Computed values

- TiCu [P4/nmm], -4.5% biaxial strain in the (001) plane: LDA lattice constant a 2.906 Å, lattice constant c 6.177 Å, density 7.095 g/cm³, mean distance to the nearest neighbour 2.504 Å, shortest distance from Cu to its first shell of neighbours 2.438 Å, longest distance from Cu to its first shell of neighbours 2.857 Å; vs measured: unstrained TiCu (amorphous): density 6.25 g/cm³; unstrained TiCu (γ, B11, P4/nmm): a = 3.11, c = 5.89 Å
- α-VSr$_{2}$O$_{4}$, +1.5% biaxial strain in the (110) plane: optB86b-vdW density of states within about 0.2 eV of the Fermi level 0.323 states/eV per atom, spin polarisation near the Fermi level 82.90 %, largest spin moment on one atom 0.761 μB
- rutile HfO$_{2}$: r²SCAN volume 12.6 Å³ per atom; vs measured: HfO2 (P21/c): volume 11.53 Å³/atom (diffraction)
- calcium cadmium fluoride (CaCdF$_{4}$) [#166], +1.5% biaxial strain in the (10-10) plane: PBE volume 14.1 Å³ per atom
- In2AsSb [P3m1]: PET-OMat-S (machine-learned potential) volume 33.1 Å³ per atom
- wurtzite ZnTe [#186], -3% uniaxial strain along [0001], other dimensions held: HSE06@PBE calculated smallest direct gap 2.095 eV; vs measured: ZnTe (P63mc): band gap 2.3 eV (nanostructure, micro-photoluminescence of single nanowires at room temperature)
- niobium zirconium oxide (NbZrO$_{4}$) [#115]: PBE volume 11.1 Å³ per atom
- calcium titanium oxide (CaTi$_{2}$O$_{5}$) [#59], at 10 GPa: PBE volume 11.5 Å³ per atom
- Ru-Ir compound Ru$_{3}$Ir [#164], +1% biaxial strain in the (11-20) plane: r²SCAN lattice constant a 2.731 Å, lattice constant c 17.40 Å, density 14.76 g/cm³, mean distance to the nearest neighbour 2.658 Å, shortest distance from Ir to its first shell of neighbours 2.690 Å, longest distance from Ir to its first shell of neighbours 2.789 Å
- NiCu [Cmmm]: LDA density of states at the Fermi level 0.745 states/eV per atom, mean Fermi velocity 3.682 10⁵ m/s, energy relative to the CuPt type structure 54.09 meV/atom
- Fe2GeO4 [Fd-3m]: optB88-vdW magnetic moment 1.14 μB per atom
- barium titanium tin oxide (Ba$_{2}$TiSnO$_{6}$) [#25], +0.75% biaxial strain in the (001) plane: PBE longest distance from Ti to its first shell of neighbours 2.071 Å, strain normal to the (001) plane -0.642 %
- příbramite (CuSbSe2) [Pnma], +1.5% biaxial strain in the (001) plane: GLLB-SC calculated band gap 1.30 eV; vs measured: unstrained CuSbSe2 (Pnma): optical gap 1.05 eV
- ZrPCl [#156], +0.8% biaxial strain in the (0001) plane: PBE+D3(BJ) volume 23.2 Å³ per atom
- sodium iron oxide (Na$_{2}$FeO$_{4}$) [#63]: PBEsol largest spin moment on one atom 1.256 μB
- Ge2BiSb3Te8 [C222]: MACE-MPA-0 (machine-learned potential) volume 32.6 Å³ per atom
- Mn-Ni-Co compound MnNi$_{2}$Co [#156]: MEAM (force field) volume 11.3 Å³ per atom
- Hf$_{5}$CN$_{4}$ [#166], +1% biaxial strain in the (0001) plane: PBEsol lattice constant a 3.229 Å, lattice constant c 38.72 Å, density 13.69 g/cm³, mean distance to the nearest neighbour 2.257 Å, shortest distance from N to its first shell of neighbours 2.251 Å, longest distance from N to its first shell of neighbours 2.302 Å
- rutile-type WO$_{2}$, -3% biaxial strain in the (110) plane: PBEsol (remark: doubtful) energy relative to the unstrained cell 54.50 meV/atom
- cubic perovskite cesium cadmium fluoride [Pm-3m, no. 221], +2% biaxial strain in the (001) plane: PBEsol (remark: doubtful) hole mass (harmonic mean over directions) 0.962 m_e
- scandium indium aluminum nitride (ScInAl$_{2}$N$_{4}$) [#82], +2.4% uniaxial strain along [001]: HSE06 calculated smallest direct gap 3.949 eV
- BiHfBaNaO$_{6}$ [#216]: PBE0@PBE calculated band gap 3.85 eV
- CdHgCl4 [C2/m]: PET-OMAD-S+D3(BJ) (machine-learned potential) volume 23.7 Å³ per atom
- vanadium niobium sulfide (VNbS$_{4}$), isolated sheet: PBE magnetic moment 0.29 μB per atom